DFT results

Hf₃Ti₂In in Cmmm, #65
functional: HISS
computed E_gap: 0.00 eV

ordered HgS₀.₂₅Te₀.₇₅ in R3m, #160
functional: PBEsol
average volume per atom: 32.1 Å^3/atom

CaYPS in R3m, #160
functional: PET-OMat-S (machine-learned potential)
E_f: -1.82 eV per atom

ordered K₀.₅Li₀.₅NbO₃ in R3, #146
functional: MACE-MPA-0+D3(BJ) (machine-learned potential)
remark: doubtful: the cell and its end members may not have kept one structure
LiNbO₃–KNbO₃ mixing energy (R3c endmembers as reference): 59.43 meV/atom

MgZnBe2Se4 in I-4
functional: LDA
direction-averaged optical dielectric constant: 6.153
orientationally averaged refractive index in the long-wavelength limit: 2.481
optical birefringence (extraordinary minus ordinary): -0.038

Rh₃In in I4/mmm, #139
functional: HSE06
computed E_gap: 0.00 eV

ordered Bi₂Te₁.₅S₁.₅ in Pmn2₁, #31, +0.75% shear, axes [010] and [100]
functional: DD-r2SCANH
computed E_gap: 1.21 eV
expt.: unstrained Bi2Te1.5S1.5 (alloy, R-3m): band gap = 0.2 eV (ARPES at 10-80 K)

Al3In3SbAs5 in Cm
functional: r2SCAN
remark: doubtful
average electron effective mass: 0.19 m_e

ordered Ba₀.₅Ca₀.₅Ga₂O₄ in Imm2, #44, at 15 gigapascals
functional: r2SCAN
remark: without LO-TO splitting
highest optical phonon frequency at Γ: 839 cm-1

NbMnTe₄ in P2/m, #10
functional: HSE06
computed E_gap: 0.00 eV

Rb₃YCl₆ in R-3, #148
functional: HSE06
average volume per atom: 36.3 Å^3/atom

ZnCdHgAsI₃ in Pm, #6
functional: PBEsol
longitudinal sound speed in the polycrystalline material: 2.212 km/s
shear sound speed (polycrystalline): 1.162 km/s
Debye temperature ΘD from the average sound velocity: 118.3 K

In₂Al₅As₄Sb₃ in R3m, #160
functional: r2SCAN
E_f: -0.38 eV per atom

ordered Mg₀.₁₂₅Cd₀.₈₇₅S₀.₁₂₅Se₀.₈₇₅ in P3m1, #156
functional: PBEsol
remark: without LO-TO splitting
highest optical phonon frequency at Γ: 299 cm-1

Sc₃CuIn₂ in P4/mmm, #123
functional: r2SCAN
remark: doubtful: two programs disagree under PBEsol
c: 11.32 angstrom

ordered Hg₀.₅Cd₀.₅Se in P3m1, #156
functional: PBEsol
wavenumber of the lowest-lying optical phonon at the Brillouin zone centre (negative if imaginary): 20.41 cm-1

NaLiNb2S4 in P-3m1
functional: optB88-vdW
elastic stiffness constant C13: 40.07 GPa
elastic stiffness constant C33: 144.0 GPa
elastic stiffness constant C44: 49.86 GPa
isotropic Poisson ratio (VRH): 0.227
longitudinal sound speed in the polycrystalline material: 6.177 km/s
shear sound speed (polycrystalline): 3.671 km/s

platinum
functional: PBEsol
electronic DOS in a window of about ±0.2 eV centered on the Fermi energy: 1.803 states/eV per atom
mean Fermi speed: 4.336 10⁵ m/s
ħω_p (directional average): 8.882 eV
directionally averaged resistivity–mean free path product: 3.454 10⁻¹⁶ Ω m²
expt.: plasma energy = 5.15 eV (Drude fit by eye to infrared optical constants)

Hg₂Ag₃ in C2/m, #12
functional: HSE12s
electronic DOS in a window of about ±0.2 eV centered on the Fermi energy: 0.230 states/eV per atom

ordered Sc₀.₂₅In₀.₂₅Al₀.₅N in P2/m, #10
functional: HSE06
average electron effective mass: 0.54 m_e

CrPt2Ni2 in C2/m
functional: LDA
remark: not the ground state; doubtful: it includes the strain energy of another functional's geometry
E_f: -0.05 eV per atom

SrRhZn in Imma, #74
functional: MS-B86bl
electronic DOS in a window of about ±0.2 eV centered on the Fermi energy: 0.466 states/eV per atom

RhPt₂Zn in Cmmm, #65, -3% biaxial strain parallel to (001)
functional: OFR2
electronic DOS in a window of about ±0.2 eV centered on the Fermi energy: 0.785 states/eV per atom
mean Fermi speed: 4.813 10⁵ m/s
E_strain: 35.70 meV/atom
mean in-plane stress σ∥ (positive = tensile): -12.73 GPa

Rb₂SeCl₄Br₂ in I4/mmm, #139
functional: PBEsol
harmonic mean of the directional hole effective masses: 1.513 m_e
Hill shear modulus: 7.53 GPa
E_Hill: 19.07 GPa
elastic stiffness constant C11: 24.18 GPa
elastic stiffness constant C12: 6.53 GPa
elastic stiffness constant C13: 10.27 GPa